Computed values

Calculations on NbO (Pm-3m) (+3% biaxial strain in (110), no Poisson relaxation) with SevenNet-0 (machine-learned potential) (remark: without LO-TO splitting) yield a maximum zone-center phonon frequency (no LO-TO splitting) of 321 cm-1. With HSE06, we obtain for BaAlGaB2O7 (R3) (remark: doubtful: it includes the strain energy of another functional's geometry) a ΔH_mix relative to BaGa2B2O7 (R32) and BaAl2B2O7 (R32) of -1.820 meV per atom. Calculations on Y2Pt6B (Fm-3m) with HSE06 yield a calculated VBM–CBM gap of 0.00 eV. With GFN1-xTB (tight binding), we obtain for WSi5C6 (P3m1) a mean atomic volume of 11.7 Å³/atom. Calculations on Ga3AlSb4 (P-43m) with r²SCAN yield a unit-cell parameter a of 6.148 angstrom, a theoretical density of 5.168 g/cm^3, an average distance from each atom to its closest neighbor of 2.661 angstrom, a shortest Al–X distance (X in the first shell) of 2.669 angstrom and a largest Al–ligand distance in the first coordination shell of 2.669 angstrom. With AK13, we obtain for Al2SiGeP2 (Cm) a calculated VBM–CBM gap of 1.80 eV. With r²SCAN, we obtain for InSn (P21/m) a mean atomic volume of 26.9 Å³/atom. With r²SCAN+D3(BJ), we obtain for Ag4Se3 (I4_1/amd) a mean atomic volume of 27.1 Å³/atom. Calculations on ZrNb2TaS8 (P3m1) with rVV10 (remark: without LO-TO splitting) yield a maximum zone-center phonon frequency (no LO-TO splitting) of 376 cm-1. With PBEsol, we obtain for RbN3 (R-3m) a lowest q = 0 optical phonon frequency ν_opt (minus sign if imaginary) of 114.4 cm-1, a relative permittivity εr (electronic contribution, averaged over directions) of 2.234, a static refractive index n(0) averaged over directions of 1.495 and a double refraction (ne − no) of 0.367. Calculations on AlNbO4 (Cmmm) (+1% biaxial strain in the (100) plane) with r²SCAN yield a calculated VBM–CBM gap of 1.91 eV. With r²SCAN, we obtain for Zr4Rh4As3P (P-43m) a me* of 0.40 mₑ. With PBEsol, we obtain for NaAlGeO4 (I-4) an elastic stiffness c33 of 60.75 GPa, an elastic stiffness c44 of 34.07 GPa, a Poisson's ratio νH in the Hill approximation of 0.271, a polycrystalline longitudinal sound velocity of 5.241 km s⁻¹, a vt (polycrystal) of 2.938 km s⁻¹ and an elastic-constant Debye temperature TD of 403.3 K. Calculations on LuCuGe (P63/mmc) with r²SCAN yield a calculated VBM–CBM gap of 0.00 eV. Calculations on AgAuS (P2_1/m) (biaxially strained by +1% in the (100) plane) with SevenNet-l3i5+D3(BJ) (machine-learned potential) yield a strain energy per atom of 0.852 meV per atom and an average of the two in-plane principal stresses (tension taken as positive) of 0.605 GPa. Calculations on Fe2Pd (Cmmm) with MACE-MPA-0 (machine-learned potential) (remark: without LO-TO splitting) yield a maximum zone-center phonon frequency (no LO-TO splitting) of 197 cm-1. Calculations on Be2Cu (Fd-3m) with N12 yield a mean atomic volume of 8.9 Å³/atom. With PET-OMAD-S (machine-learned potential), we obtain for Ru2ZnAl3 (Cmmm) (remark: without LO-TO splitting) a maximum zone-center phonon frequency (no LO-TO splitting) of 375 cm-1. With r²SCAN, we obtain for In6N3PAs2 (P31m) (at p = 6 GPa) a volume strain εV of -6.136 %. Calculations on Cu3CdZn2O6 (P3m1) with SevenNet-l3i5 (machine-learned potential) yield a lowest q = 0 optical phonon frequency ν_opt (minus sign if imaginary) of 25.76 cm-1. Calculations on TaIrCu4 (F-43m) with PBEsol+SOC yield an electronic density of states near the Fermi level (within about 0.2 eV) of 0.242 states/eV per atom. Calculations on P8Se3S (Cm) with PET-MAD-S 1.6+D3(BJ) (machine-learned potential) yield a shear modulus (VRH average) of 26.68 GPa, a modulus of elasticity (Hill average) of 60.98 GPa, a highest zone-center phonon frequency of the computed cell of 434.8 cm-1, a ΔH_mix relative to P2Se (P21/m) and P2S (P21/m) of 0.387 meV per atom and a Poisson's ratio νH in the Hill approximation of 0.143. Calculations on corundum-type Ti2O3 (R-3c) with r²SCAN+rVV10 yield a mean atomic volume of 10.2 Å³/atom. As measured, it has a volume of 10.53 Å³/atom (diffraction). Calculations on orthorhombic PtSi (Pnma) (+2% uniaxial strain along [001]) with vdW-DF-C09 yield a mean atomic volume of 15.3 Å³/atom. As measured, unstrained PtSi (Pnma) has a volume of 14.95 Å³/atom (diffraction).